At the PET-OMAD-S (machine-learned potential) level, Ag2CdZrSe2Te2 (Fmm2) shows a shear modulus (Hill average) of 5.18 GPa, a Young's modulus (Hill average) of 15.00 GPa, a Poisson's ratio (Hill average) of 0.447, a longitudinal speed of sound in a polycrystal of 3.055 km/s, a transverse speed of sound in a polycrystal of 0.944 km/s and an elastic Debye temperature of 103.4 K.
According to DFT-r2SCAN, scheelite-type lutetium vanadate (I4_1/a) (remark: without LO-TO splitting) has a highest zone-center phonon frequency of 843 cm⁻¹. When it is measured, the highest zone-centre phonon is 830 cm⁻¹ (Raman).
At the PET-OMAD-S (machine-learned potential) level, SrInCuS3 (Cmcm) shows a volume of 20.2 Å³ per atom.
According to DFT-PBEsol, NaAuF6 (R-3) has an elastic constant C44 of 8.49 GPa.
At the DFT-HSE06 level, YIr2B2C (I4/mmm) shows a density of states within about 0.2 eV of the Fermi level of 0.266 states/eV per atom.
At the DFT-r2SCAN level, HfTeH2 (R3m) shows a volume of 13.8 Å³ per atom.
At the DFT-r2SCAN level, Rh2CuTi3 (Cmmm) shows a density of 7.844 g/cm³, a mean distance to the nearest neighbour of 2.647 Å, a lattice constant a of 4.373 Å, a lattice constant b of 13.23 Å, a lattice constant c of 3.022 Å and a mean distance from the Ti site to its 8 nearest neighbours of 2.666 Å.
At the HSE06+BSE level, wurtzite beryllium monoxide (P6_3mc) (+2% biaxial strain parallel to (10-10)) shows a binding energy of the lowest direct exciton of 0.635 eV, an energy of the lowest bright exciton of 8.525 eV and a refractive index at 589 nm with excitons of 1.794. As measured, unstrained BeO (hexagonal, P63mc) has a refractive index of 1.72 (at 589 nm). As measured, unstrained BeO (wurtzite, P63mc) has an exciton binding energy of 175 meV, or 0.175 eV.
According to DFT-r2SCAN, CsLiTeBr4Cl2 (C2) has a mean distance from Cl to its 2 nearest neighbours of 2.551 Å and a mean distance from Br to its 2 nearest neighbours of 2.748 Å.
According to DFT-r2SCAN, Sr2OPo (P4/nmm) has a lattice constant a of 4.839 Å, a lattice constant c of 9.654 Å, a density of 5.881 g/cm³, a mean distance to the nearest neighbour of 2.674 Å, a shortest distance from Po to its first shell of neighbours of 3.425 Å and a longest distance from Po to its first shell of neighbours of 4.071 Å.
At the DFT-HSE06 level, TiPtZn (Cmcm) (remark: without LO-TO splitting) shows a highest zone-center phonon frequency of 271 cm⁻¹.
According to DFT-HSE06, MgYAuGa (F-43m) (remark: without LO-TO splitting) has a highest zone-center phonon frequency of 210 cm⁻¹.
According to r2SCAN+D3(BJ), Ca2AlGaSb2O10 (C2) (remark: doubtful: it includes the strain energy of another functional's geometry) has a formation energy of -2.51 eV per atom.
At the DFT-r2SCAN level, KAgCaSeS (P-1) shows a formation energy of -1.32 eV per atom.
According to vdW-DF3-opt2, ScGeO (P4/nmm) (remark: doubtful) has a density of states within about 0.2 eV of the Fermi level of 0.387 states/eV per atom.
According to DFT-r2SCAN, germanium (Cmcm) (remark: without LO-TO splitting) has a highest zone-center phonon frequency of 309 cm⁻¹. Measurements on Ge (Fd-3m) find a highest zone-centre phonon of 300 cm⁻¹ (at room temperature, by Raman spectroscopy, on intrinsic Ge).